Computed values

Ag7Ge (Fm-3m), +0.5% biaxial strain in the (001) plane by SOGGA => volume 16 Å^3/atom
C28H16S2 (P21/c), at 3 GPa by HSE06+D3(BJ) => volume 9 Å^3/atom [expt.: C28H16S2 (P21/c) at ambient pressure: volume = 10.14 Å³/atom (113 K, diffraction)]
Cl4Rb2S (I4/mmm) by HSE06 => volume 34 Å^3/atom
MoCo7 (Pmmm) by SevenNet-0 (machine-learned potential) => volume 11 Å^3/atom
CaSbO3 (C2/m) by SevenNet-l3i5 (machine-learned potential) => volume 14 Å^3/atom
HgI (dimercury diiodide) (I4/mmm) by MACE-MPA-0+D3(BJ) (machine-learned potential) => volume 36 Å^3/atom [expt.: volume = 34.92 Å³/atom (150 K, diffraction)]
O4Pb2Zr (I4/mmm) by LDA => volume 15 Å^3/atom
AsN2U2 (P-3m1) by HSE06 => volume 17 Å^3/atom
C7H4NiO2S7 (C2/c), at 1 GPa by rVV10 => volume 14 Å^3/atom [expt.: C7H4NiO2S7 (C2/c) at ambient pressure: volume = 15.38 Å³/atom (diffraction)]
Al2Se3 (dialuminum triselenide) (Pna21) by PBEsol => volume 21 Å^3/atom [expt.: Al2Se3 (Cc): volume = 24.63 Å³/atom (diffraction)]
orthorhombic potassium metaaluminate, -0.8% isotropic strain within the (001) plane by r2SCAN => volume 14 Å^3/atom [expt.: unstrained KAlO2 (Pbca): volume = 14.35 Å³/atom (300 K, diffraction)]
Ag3Ca4Ge (R-3m), uniaxial strain ε = +1.6% along [11-20] by r2SCAN => volume 25 Å^3/atom
MoSSe9Ta4 (R3m) by r²SCAN+rVV10 => volume 22 Å^3/atom
CdS5SeZn5 (P3m1) by PET-OMAD-S (machine-learned potential) => volume 21 Å^3/atom
VCu3 (P4/mmm) by PBEsol => volume 12 Å^3/atom
Ni2N (Pbcn) by r2SCAN => volume 9 Å^3/atom